{"formula": "orthorhombic Zn5Hg2SeTe6", "sg": "Imm2, #44", "case": "keeping the Cd5Hg2SeTe6 lattice", "xc": "PBE+D4", "calculated energy gap [eV]": 0.00}
{"formula": "monoclinic Nb2Mo4IrPt", "sg": "Pm, #6", "case": "-0.8% axial strain in the [010] direction", "xc": "DFT (PBEsol)", "calculated energy gap [eV]": 0.00}
{"formula": "defect chalcopyrite HgGa2Se4", "sg": "I-4, #82", "case": "-1.5% axial strain in the [001] direction", "experimental value": "unstrained HgGa2Se4 (I-4): band gap = 1.95 eV", "xc": "HSE06@PBE", "calculated energy gap [eV]": 1.80}
{"formula": "rhombohedral ordered CdTe0.75Se0.25", "sg": "R3m, #160", "xc": "hybrid DFT (HSE06)", "calculated energy gap [eV]": 0.00}
{"formula": "monoclinic Pb3Nb2SnO9", "sg": "Pm, #6", "xc": "hybrid DFT (HSE06)", "calculated energy gap [eV]": 2.89}
{"formula": "monoclinic Pt4Pd3NiSi8", "sg": "Pm, #6", "xc": "DFT (PBEsol)", "calculated energy gap [eV]": 0.00}
{"formula": "orthorhombic Na5LiS6", "sg": "Amm2, #38", "case": "+2.4% (010) biaxial strain, out-of-plane dimension fixed", "xc": "HSE06@PBE", "calculated energy gap [eV]": 1.72}
{"formula": "trigonal Ba2CaTi3O9", "sg": "P-3m1, #164", "xc": "LDA+U", "calculated energy gap [eV]": 2.22}
{"formula": "trigonal Ga6PAs5", "sg": "P3m1, #156", "case": "+2.4% (10-10) biaxial strain, out-of-plane dimension fixed", "xc": "PBE0@PBE", "calculated energy gap [eV]": 1.50}
{"formula": "monoclinic AlB2N3", "sg": "Cm, #8", "case": "under +3.6% shear between [010] and [100]", "xc": "GW (G0W0 from PBE)", "calculated energy gap [eV]": 3.76}
{"formula": "4H-SnSe2", "sg": "P63mc", "experimental value": "SnSe2 (phase not stated): band gap = 1.0 eV (single crystal, indirect)", "xc": "GW (G0W0 from PBE)", "calculated energy gap [eV]": 1.02}
{"formula": "rhombohedral PbB2GeO6", "sg": "R-3, #148", "case": "under biaxial strain of +1.5% in the (0001) plane", "xc": "HSE06@PBE", "calculated energy gap [eV]": 5.00}
{"formula": "Sn2ZrTiO6", "sg": "Pmm2", "case": "-3% uniaxial strain along [010]", "xc": "DFT (PBEsol)", "calculated energy gap [eV]": 1.38}
{"formula": "tetragonal YNbO4", "sg": "P-42_1m, #113", "experimental value": "YNbO4 (C2/c): band gap = 4.4 eV (transmittance)", "xc": "r2SCAN+rVV10", "calculated energy gap [eV]": 2.90}
{"formula": "monoclinic ordered In0.4Ga0.6P0.4As0.6", "sg": "Cm, #8", "case": "under biaxial strain of +1% in the (010) plane", "xc": "DFT (PBEsol)", "calculated energy gap [eV]": 0.22}
{"formula": "monoclinic Sr2ZrRuO6", "sg": "C2/m, #12", "case": "-0.8% axial strain in the [001] direction", "xc": "DFT (PBE)", "calculated energy gap [eV]": 0.00}